r²SCAN run on Bi8S9O3 in P1 (remark: doubtful: it includes the strain energy of another functional's geometry) finished: formation energy per atom = -0.55 eV/atom
r²SCAN run on Li2PdBr6 in P-31m (remark: doubtful) finished: effective mass of electrons = 2.45 m_0
GGA-PBEsol run on MgY2Rh3 in P-3m1, (10-10) surface, 12.1 Å film (remark: doubtful) finished: electronic density of states near the Fermi level (within about 0.2 eV) = 0.392 states/eV per atom
BEEF-vdW run on (11-20) BaGa5 surface in P6/mmm, 9.1 Å thick (remark: doubtful) finished: electronic density of states near the Fermi level (within about 0.2 eV) = 0.486 states/eV per atom
vdW-DF2 run on ordered Ga0.375Al0.625As in Pmm2, Va_Ga^0 defect (site 2 of 2), 64-site supercell, all Δμ = 0 relative to the elemental phases (remark: doubtful: it includes the strain energy of another functional's geometry) finished: formation energy = 2.53 eV
HISS run on Ni2SbTe3 in P-3m1, Mn_Ni defect (next to 6 Te), 1 out of 12 (remark: doubtful: the cells may be in different spin or electronic states, so their differences needn't come from the stated change) finished: electronic density of states near the Fermi level (within about 0.4 eV) = 0.345 states/eV per atom
N12-SX run on Sr2CaAu in Pnma, (110) surface, 9.4 Å film finished: electronic density of states near the Fermi level (within about 0.2 eV) = 0.648 states/eV per atom
vdW-DF-C09 run on Sn2HgS3 in I4/mmm, Sn_S^0 defect (next to 4 Hg and 2 Sn), 30-atom supercell finished: electronic density of states near the Fermi level (within about 0.4 eV) = 0.233 states/eV per atom
HSE run on MgZn5S5Te in P3m1 finished: calculated largest energy gap near the Fermi level = 1.227 eV, calculated energy gap between occupied and unoccupied states = 1.227 eV
r²SCAN run on In5GaN6 in P2, neutral N vacancy (next to 4 In), 24-atom cell, from the pure elements finished: formation energy = 1.83 eV
GGA-PBEsol run on Si4CGe3 in Pmm2, Pb_Si defect (site 8 of 8), 6.25% Pb-doped finished: electronic density of states near the Fermi level (within about 0.4 eV) = 0.117 states/eV per atom
r²SCAN run on (100) MgMnSi surface in P4/nmm, 5.7 Å thick finished: magnetic moment per atom = 1.20 Bohr magnetons per atom
GGA-PBEsol run on (0001) Mg2PtSn surface in P63/mmc, 4.2 Å thick (remark: doubtful) finished: electronic density of states near the Fermi level (within about 0.2 eV) = 0.369 states/eV per atom
GGA-PBEsol run on magnesium zirconate (MgZrO3) in R-3, (11-20) surface, 5.3 Å thick finished: electron affinity χ = 2.75 eV
HSE run on CaSnN2 in R-3m finished: calculated largest energy gap near the Fermi level = 2.794 eV, calculated energy gap between occupied and unoccupied states = 2.794 eV [experiment: band gap = 2.3 eV (UV-vis diffuse reflectance)]
r²SCAN run on Ni4Cu3Al7 in Amm2, Ge_Al defect (site 2 of 7), 14.3% Ge-doped finished: cell length a = 2.934 angstrom, lattice parameter b = 4.101 angstrom, c-axis length = 28.65 angstrom, ⟨d⟩ from the doped site to its 8 NNs = 2.497 angstrom, relative change in mean atomic volume = 0.982 %
GGA-PBEsol run on LaLuO3 in P63/mmc, (11-20) surface, 3.8 Å film finished: electron affinity χ = 1.96 eV
HSE run on (10-10) NbAu2 surface in P6/mmm, 8.0 Å thick finished: calculated E_gap = 0.00 eV
TM run on BaPdAlSi2 in I-4m2, Rb_Ba defect, 1 out of 5 finished: electronic density of states near the Fermi level (within about 0.4 eV) = 0.301 states/eV per atom
r²SCAN run on Ir3Si in I4/mcm, Ge_Si defect, 12.5% Ge-doped finished: electronic density of states near the Fermi level (within about 0.4 eV) = 0.544 states/eV per atom
PET-OMAD-S (machine-learned potential) run on Sr3Ca2Al5Sn in P-6m2, Va_Ca^0 defect, 33-site supercell, all Δμ = 0 relative to the elemental phases finished: formation energy = 1.25 eV
r2SCAN+D3(BJ)-ATM run on CuTa2O6 in Imm2, (100) surface, 8.5 Å film finished: ionization energy = 7.06 eV
r²SCAN run on Ba2CN2Br2 in C2/m, Va_Ba^0 defect, 28-atom supercell finished: average outward displacement of the defect's nearest neighbors = 0.451 angstrom, maximum host-atom displacement = 0.463 angstrom
GGA-PBEsol run on HfTi2Ga2 in P4/mbm finished: K0 = 130 GPa
HSE run on (110) Hf5Pd3 surface in P4/mmm, 11.4 Å thick (remark: doubtful: it includes the strain energy of another functional's geometry) finished: γ_surf = 1.79 J/m2
GGA-PBEsol run on VMn2Al5 in I4/mmm finished: electronic density of states near the Fermi level (within about 0.4 eV) = 0.513 states/eV per atom, DOS spin polarization near EF = -29.24 %, largest on-site spin moment = 2.124 μ_B
HSEsol run on (10-10) GaAl2P3 surface in P31m, 17.3 Å thick finished: calculated minimum direct energy gap = 2.393 eV
HSE run on K2MnI3Cl3 in Fmm2 finished: magnetic moment per atom = 0.33 Bohr magnetons per atom
HSE run on Pb5Sn2Se7 in P-1 finished: calculated largest energy gap near the Fermi level = 0.298 eV, calculated energy gap between occupied and unoccupied states = 0.298 eV
GGA-PBEsol run on Np2Rh2In in P4/mbm, (100) surface, 7.5 Å film finished: γ_surf = 1.65 J/m2
r²SCAN run on (0001) ZrTi6Ge4 surface in R-3m, 7.0 Å thick finished: avg. NN distance rNN = 2.697 angstrom, distance between the top and bottom atomic planes of the slab = 5.567 angstrom, smallest interatomic separation = 2.665 angstrom
HISS run on Y4SeS2 in R-3m, P substituting for S, 1 in 8 finished: electronic density of states near the Fermi level (within about 0.4 eV) = 0.417 states/eV per atom